Measurements on ZnSb (Pbca) at ambient pressure find a volume of 24.41 Å³/atom (diffraction).
Task: estimate the DFT-PBEsol result for orthorhombic ZnSb (at 2 GPa).
Answer: volume 23.0 Å³ per atom

Task: estimate the SevenNet-0 (machine-learned potential) result for TlAg$_2$I$_3$ in Cmcm.
Answer: volume 40.0 Å³ per atom

Q: What does DFT-PBE give for NaAsSeTe in P3m1?
A: The volume is 34.6 Å³ per atom.

Q: What does DFT-PBEsol give for Sr$_2$HfZrO$_6$ in C2/m?
A: The volume is 13.6 Å³ per atom.

Experimentally, Lu2Si2O7 (C2/m) has a volume of 12.51 Å³/atom (293 K, diffraction).
Q: What does DFT-PBE give for Lu$_2$Si$_2$O$_7$ in C2/m?
A: The volume is 12.7 Å³ per atom.

Q: What does PET-MAD-S 1.6 (machine-learned potential) give for CsRbSr2I6 in P4/mmm (at 2 GPa)?
A: The volume is 46.9 Å³ per atom.

Measurements on CuSe (P63/mmc) find a volume of 19.31 Å³/atom (diffraction).
Task: estimate the DFT-r2SCAN result for klockmannite CuSe in P63/mmc.
Answer: volume 20.0 Å³ per atom

Q: What does PET-OMat-S (machine-learned potential) give for Sc$_3$InAlN$_5$ in Imm2 (+1.5% biaxial strain in the (001) plane)?
A: The volume is 11.5 Å³ per atom.

Task: estimate the DFT-PBE result for DyCo8NiSi2 in I41/amd.
Answer: volume 12.1 Å³ per atom

Q: What does CHGNet 0.3.0 (machine-learned potential) give for ZrCr$_4$Nb$_3$N$_8$ in R3m (at 10 GPa)?
A: The volume is 9.6 Å³ per atom.

Task: estimate the DFT-PBE result for Y$_2$GeSiO$_7$ in Pm (-1% biaxial strain in the (001) plane).
Answer: volume 13.5 Å³ per atom

Q: What does DFT-PBEsol give for RuCoPtSi$_6$ in P$\bar{3}$m1 (P-3m1 order with 0% unlike pairs)?
A: The volume is 14.4 Å³ per atom.